Calculated properties

1. Zn2SiO4 in I-42d, at 2.5 GPa: HSE06+BSE n at 589 nm including e–h interaction 1.790 [measured: Zn2SiO4 (willemite) at ambient pressure: refractive index = 1.691 (natural mineral)]
2. α-Ga$_{2}$O$_{3}$ in R-3c: HSE06+BSE n at 589 nm including e–h interaction 2.088 [measured: Ga2O3 (R-3c): refractive index = 2.01 (film, 269 nm, at 633 nm, spectroscopic ellipsometry)]
3. Zn$_{5}$MgS$_{4}$Se$_{2}$ in P3m1, 4 GPa: G0W0+BSE n at 589 nm including e–h interaction 2.425
4. NaSrPbNbO6 in F-43m: HSE06+BSE n at 589 nm including e–h interaction 2.252
5. Ca2B2SiO7 in P-421m, +2% uniaxial strain along [100], other dimensions held: G0W0+BSE n at 589 nm including e–h interaction 1.759
6. Ga$_{3}$ScN$_{4}$ in P-43m: HSE06+BSE n at 589 nm including e–h interaction 2.489
7. BaRbCl$_{3}$ in P4/mbm: HSE06+BSE n at 589 nm including e–h interaction 1.727
8. wurtzite MgS: G0W0+BSE n at 589 nm including e–h interaction 2.141 [measured: MgS (Fm-3m): refractive index = 2.268 (at 589 nm, 298 K)]